Formula, Space group, System, Method, Remark, Result, expt.
BaPb, #63, -, r2SCAN meta-GGA, -, enthalpy of formation -0.79 eV atom⁻¹, "formation enthalpy -36 kcal/mol, or -0.781 eV/atom (298 K)"
Rh2SiP2, #194, -, r2SCAN meta-GGA, -, density 6.53 g/cm3; decomposition energy ΔE_d (compound minus competing phases) 399 meV atom⁻¹; cohesive energy 4.85 eV atom⁻¹; total DOS at the Fermi energy 0.42 per eV per atom, -
KAlF4, #8, spin polarization neglected, r2SCAN meta-GGA, -, atomic volume 13.8 Å3/atom, KAlF4 (P4/mbm): volume 13.06 Å³/atom (diffraction)
La2ThBe3Si3, #109, -, r²SCAN+rVV10, -, magnetic moment 0.09 Bohr magnetons per atom, -
NiAs-type PtSn, P63/mmc, -, "r²SCAN, for the best-conducting or the mean polarisation", -, lowest plasmon energy (best-conducting or mean polarization) 15.00 eV, -
half-Heusler TiPtGe, #216, -, r2SCAN meta-GGA, -, atomic volume 17.5 Å3/atom, -
La2Os2I, #194, -, r²SCAN+rVV10, -, magnetic moment 0.03 Bohr magnetons per atom, -
Li2ZnMo2N4, #156, -, HSE06 hybrid DFT, -, theoretical minimum direct energy gap 0.98 eV, -
Hg4TaCl6, #6, "wavelength: 633, thickness: 10", "r²SCAN+rVV10, for the best-conducting or the mean polarisation", above a zero of ε1 at 2.54 eV that is too damped to count, lowest plasmon energy (best-conducting or mean polarization) 4.94 eV, -
pyrite FeS2, Pa-3, -, "r²SCAN, of the electrons alone", -, n 3.889; n_max − n_min 0.000, refractive index 3.07
K2TeI4, #123, -, r²SCAN+rVV10, -, magnetic moment 0.00 Bohr magnetons per atom, -
Ga2B4O9, #12, -, r2SCAN meta-GGA, -, magnetic moment 0.00 Bohr magnetons per atom, -